Calculated properties

Q: What does HSE06 give for TiIrO₄ (Pmn2₁) (remark: doubtful: the average over energy may be far from the value at the Fermi level itself, and can even change the other way)?
A: The DOS near EF (about ±0.4 eV) is 0.237 states/eV per atom.

Task: estimate the SG4 result for Ir₃Pt (P4/mmm).
Answer: computed band-gap energy 0.00 eV

Task: estimate the r²SCAN result for a substitutional indium impurity at the lead site (In_Pb) in Sr₄HgPb₂ (R3̄m) (1/8 substitution).
Answer: ΔE_sub 1.06 eV

Q: What does MACE-MPA-0 (machine-learned potential) give for Mn₂Ag₂AlS₆ (C2/m)?
A: The lowest zone-center optical phonon frequency (negative if imaginary) is 23.43 cm^-1.

Q: What does PBEsol give for a substitutional rubidium impurity at the strontium site (Rb_Sr) (5-fold site) in Sr₃Sn₂O₇ (Cmcm) (1/6 substitution)?
A: The net μ_spin per cell is 0.986 μB and the maximum site-projected spin moment is 0.124 μB.

Q: What does PBEsol give for a neutral oxygen monovacancy (V_O) (site 4 of 8) in LiNb₃O₈ (P1) (supercell of 36 atoms) (remark: doubtful: it relaxed to a cell whose proportions differ from the given one's by over 8%)?
A: The net μ_spin per cell is 1.778 μB and the maximum site-projected spin moment is 0.187 μB.

Task: estimate the HSE06 result for a slab model of the (100) surface of Ba₂Cu₂O₃ (thickness: approx. 13 Å, indexing: ordered cell).
Answer: computed minimum direct band gap 3.376 eV

As measured, Cu2ZnSnS4 (I-4) has a = 5.434 Å (tetragonal).
Q: What does r²SCAN give for kesterite-type Cu₂ZnSnS₄?
A: The cell parameter a is 5.413 angstrom and the unit-cell edge length c is 10.82 angstrom.

Q: What does PBEsol give for Co₃Ge₂ (R3̄m)?
A: The cell parameter a is 4.938 angstrom, the unit-cell edge length c is 17.62 angstrom, the D_calc is 8.624 g cm⁻³, the mean nearest-neighbour (NN) spacing is 2.381 angstrom and the minimum nearest-neighbour distance is 2.363 angstrom.

As measured, Si0.5Ge0.5 (alloy, amorphous) has an optical gap of 1.45 eV (film, hydrogenated a-Si,Ge:H, about 50 at.% Ge, glow discharge, Tauc plot).
Task: estimate the B3PW91 result for ordered Si₀.₅Ge₀.₅ (P6̄m2).
Answer: computed widest DOS gap near the Fermi level EF 1.336 eV and computed E_gap (HOMO-LUMO) 1.336 eV

Task: estimate the optB88-vdW result for a substitutional gold impurity at the palladium site (Au_Pd) (next to 2 Cr, 8 Pd and 2 Zn) in CrPd₆Zn (Pmmm) (1/24 substitution) (remark: doubtful: it includes the strain energy of another functional's geometry).
Answer: ΔE_sub 0.14 eV

Task: estimate the r²SCAN result for a freestanding sheet of Ti₂ZrMoTe₈ (P2/m) (2 monolayers) (remark: not the ground state).
Answer: vacuum work function 5.02 eV

When undoped Sn2TiO4 (P42/mbc) is measured, the band gap is 1.5 eV (powder, surface photovoltage spectroscopy).
Task: estimate the DSH result for a substitutional bromine impurity at the oxygen site (Br_O) (next to 1 Sn and 2 Ti) in Sn₂TiO₄ (P4₂/mbc) (1/16 substitution).
Answer: computed widest DOS gap near the Fermi level EF 2.007 eV, computed E_gap (HOMO-LUMO) 2.007 eV, net μ_spin per cell 1 μB and maximum site-projected spin moment 0.364 μB

Q: What does PET-OMat-S+D3(BJ) (machine-learned potential) give for a neutral cesium monovacancy (V_Cs) in Cs₂ZrCl₄Br₂ (C2/m) (36-site supercell, all Δμ = 0 relative to the elemental phases)?
A: The formation energy E_f is 4.38 eV.

Task: estimate the r²SCAN result for the (100) Sc₂FeAl₄Ge₂ surface (I4/mmm) (4.0 Å slab).
Answer: net magnetization 0.30 Bohr magnetons per atom

Task: estimate the PET-MAD-S 1.6 (machine-learned potential) result for a substitutional antimony impurity at the tin site (Sb_Sn) in Cu₇Sn (Fm3̄m) (1/4 substitution).
Answer: ΔE_sub 0.22 eV